| crystal | space group | case | measured | functional | result |
|---|---|---|---|---|---|
| trigonal NaIO4 | P3121 | - | NaIO4 (I41/a): formation enthalpy -429.3 kJ/mol (298.15 K) | GGA-PBE | enthalpy of formation -0.58 eV atom⁻¹ |
| tetragonal Mn2ZrSi4O12 | P4/nbm | - | - | r2SCAN+U+rVV10 | volume 11.0 Å3/atom |
| tetragonal Ni2B | I4/mcm | - | - | r²SCAN | dissimilarity of the filled nickel d states to those of copper 0.75 eV |
| cubic RbSbBr6 | F-43m | - | - | r2SCAN+rVV10 | volume 36.5 Å3/atom |
| trigonal CaMg2N2 | P-3m1 | - | - | r2SCAN, on the structure from HSE06, of the electrons alone, at long wavelengths | refractive index n (r2SCAN) 2.270; r2SCAN birefringence 0.093 |
| monoclinic Lu7Cr5O18 | P21/c | - | - | r2SCAN+U | D_calc 8.89 g/cm3; energy relative to the most stable decomposition products 37 meV/atom |
| Fr2KYCl6 | I4/m | - | - | r2SCAN0 | calculated band gap 7.50 eV |
| tetragonal ZrCr4As2 | P42/mnm | - | - | r²SCAN | magnetic moment 0.00 Bohr magnetons per atom |
| double perovskite Ca2NiWO6 | - | - | - | r2SCAN+U | bulk modulus B0 160 GPa |
| orthorhombic GeBrCl | Pmn21 | - | - | HSE | calculated band gap 2.58 eV |
| triclinic LiCrVO4F | P-1 | - | - | PBE+U | magnetic moment 0.00 Bohr magnetons per atom |
| tetragonal Sr3Ni2O5Cl2 | I4/mmm | - | - | r²SCAN | D_calc 4.90 g/cm3; energy relative to the most stable decomposition products 40 meV/atom; atomisation energy per atom 4.82 eV atom⁻¹; D(EF) 0.16 per eV per atom |
| monoclinic SrCrTeO6 | C2/c | - | - | r2SCAN+U+rVV10 | D_calc 4.99 g/cm3; energy relative to the most stable decomposition products 17 meV/atom |
| orthorhombic BaVRuH6 | Fdd2 | - | - | r²SCAN | enthalpy of formation -0.33 eV atom⁻¹ |
| orthorhombic Be2BO2(BO3) | Ima2 | - | - | r²SCAN | D_calc 2.62 g/cm3; atomisation energy per atom 6.55 eV atom⁻¹ |
| GdMg4Pd2Ag3 | I4/m | - | - | r²SCAN | enthalpy of formation -0.40 eV atom⁻¹ |
| tetragonal MnCu3Ge | P4/nmm | - | - | GGA-PBE | D_calc 7.82 g/cm3; energy relative to the most stable decomposition products 135 meV/atom; atomisation energy per atom 3.55 eV atom⁻¹; D(EF) 0.45 per eV per atom |
| cubic FeRu4Si3 | Im-3m | - | - | r2SCAN+rVV10 | magnetic moment 0.00 Bohr magnetons per atom |
| double perovskite Sr2ScOsO6 | - | - | - | r2SCAN+rVV10 | magnetic moment 0.00 Bohr magnetons per atom |
| tetragonal Pt15Al4B | P4mm | - | - | r²SCAN | D_calc 16.60 g/cm3; energy relative to the most stable decomposition products 86 meV/atom; atomisation energy per atom 5.84 eV atom⁻¹; D(EF) 0.73 per eV per atom |
| RbVN2 | P4/nmm | - | - | r2SCAN+rVV10 | bulk modulus B0 76 GPa |
| orthorhombic Sr2SnS4 | Ama2 | - | volume 26.61 Å³/atom (diffraction) | r²SCAN | volume 27.3 Å3/atom |
| monoclinic MnO2 | C2/m | element: Li | - | r2SCAN+U | average voltage V_ave on Li uptake 3.38 V; theoretical specific capacity for lithium insertion 120 mAh/g |
| Ba2Mn2CuAlP4 | P-4m2 | - | - | r²SCAN | volume 20.8 Å3/atom |